Calculations on zirconium nitride bromide [Pmmn] with rev-vdW-DF2 yield an atomic volume of 21.6 Å3/atom. Experiment gives it a volume of 21.37 Å³/atom (diffraction).